Computed values

Compound & Space group & System & lab value & Theory & Remark & Result \\
\hline
Na2ZrF6 & P-62m & - & - & r²SCAN & - & magnetic moment 0.00 μ_B/atom \\
ZnAl2S4 & P-42c, #112 & - & - & r²SCAN & - & heat of formation -0.94 eV atom⁻¹ \\
MgTi2Rh5Pd4 & Pmm2, #25 & compare: mixture & - & PBEsol & - & V_0 (PBEsol) 14.17 Å3/atom; E_f (PBEsol) -0.566 eV atom⁻¹ \\
LaBi(BO3)2 & P2_1, #4 & - & - & PBE & - & heat of formation -2.45 eV atom⁻¹ \\
Ba2P2S6 & R-3m, #166 & - & Ba2P2S6 (P21/c): band gap = 4.3 eV (powder, 295 K, UV-vis diffuse reflectance) & HSE06 & - & calculated band gap E_g 3.11 eV \\
Cs2Sb4O7 & C2, #5 & - & - & r²SCAN & - & magnetic moment 0.00 μ_B/atom \\
tetragonal BiOI & - & gap: HSE06, wavelength: 589, thickness: 500 & - & r²SCAN+rVV10 with independent particles and HSE06's gap, where absorption reaches 1 per μm & by direct transitions alone, 0.52 eV above the indirect gap & photon energy at α = 1 × 10⁴ cm⁻¹ 2.85 eV \\
Ag2CO3 & P-62m, #189 & - & - & HSE06 & - & calculated direct gap E_g^dir 2.43 eV \\
Ca3Mn3SnGe2 & P4/nmm, #129 & - & - & r²SCAN+rVV10 & - & magnetic moment 0.00 μ_B/atom \\
KLaCo4P4 & P4/mmm & - & - & PET-OMat & - & isochore slope dP/dT at 300 K computed with a machine-learned force field 2.16 MPa/K \\
Li2CaZn5Fe2O10 & P1 & - & - & r²SCAN & - & calculated band gap E_g 2.22 eV \\
ThHfO4 & C2/c, #15 & - & - & HSE06 & - & calculated band gap E_g 6.45 eV \\
scheelite LuNbO4 & I4_1/a, #88 & - & - & PBE & - & calculated density 7.50 g/cm³; decomposition energy (negative if stable) -78 meV per atom; atomization energy per atom 7.06 eV atom⁻¹ \\
La2Co3Ge5 & Ibam, #72 & - & - & PBE & - & bulk modulus K 107 GPa \\
Li3TlO2 & R-3m, #166 & - & - & r²SCANh & - & heat of formation -1.64 eV atom⁻¹ \\
K6AsI3 & P-3m1, #164 & - & - & PBE & - & calculated density 2.28 g/cm³; decomposition energy (negative if stable) 55 meV per atom; atomization energy per atom 2.19 eV atom⁻¹ \\
CsRbFe2O4 & I-4 & - & - & r²SCAN & - & calculated density 4.64 g/cm³; atomization energy per atom 4.55 eV atom⁻¹ \\
NaNiF4 & P2_1/c, #14 & - & - & r²SCAN+U & - & calculated density 3.66 g/cm³; decomposition energy (negative if stable) 14 meV per atom \\
ZnBe4S5 & I-4m2, #119 & - & - & HSE06 & - & calculated band gap E_g 3.95 eV \\
Sc2Co3Si & P6_3/mmc, #194 & - & volume = 13.96 Å³/atom (diffraction) & PBE & - & volume per atom 13.6 Å3/atom \\
Li2MnSeS & I2_12_12_1, #24 & - & - & r²SCAN & - & magnetic moment 0.00 μ_B/atom \\
NaBaVO4 & P-1, #2 & - & - & r²SCAN+U & - & volume per atom 15.5 Å3/atom \\
ZnZrF6 & Fm-3m & - & - & HSE06 & - & calculated band gap E_g 8.69 eV \\
Mo4BP3 & Cmcm, #63 & - & - & r²SCAN & - & calculated band gap E_g 0.00 eV \\
LuCdAl & P6_3mc, #186 & non-spin-polarized & - & r²SCAN & - & modulus of rigidity 55 GPa; Young's modulus 132 GPa \\
Hf3Ir3B2As & P-6, #174 & - & - & r²SCAN & - & calculated density 15.60 g/cm³; atomization energy per atom 7.07 eV atom⁻¹; density of states at the Fermi level 0.441 per eV per atom \\
SiOCl2 & C2/m, #12 & - & - & r²SCAN+D4 & - & volume per atom 24.9 Å3/atom \\
CaLa3C & R-3m, #166 & - & - & r²SCAN+rVV10 & - & magnetic moment 0.09 μ_B/atom \\
Tm5Al2Sb & Fmmm & - & - & r²SCAN & - & volume per atom 25.3 Å3/atom \\
Ba4ZrRu3O12 & R-3m, #166 & - & - & r²SCAN & - & volume per atom 14.0 Å3/atom \\
ErMnC2 & Amm2, #38 & - & - & r²SCAN & 4f moments left out & magnetic moment 0.62 μ_B/atom \\
SrPt3B2 & P6/mmm, #191 & - & - & r²SCAN & - & heat of formation -0.54 eV atom⁻¹ \\